According to r²SCAN+U+rVV10, LiGe2VO6 (space group C2/c) has a V/N of 11 Å^3/atom. In experiments on LiGe2VO6 (P21/c), the volume is 11.04 Å³/atom (diffraction).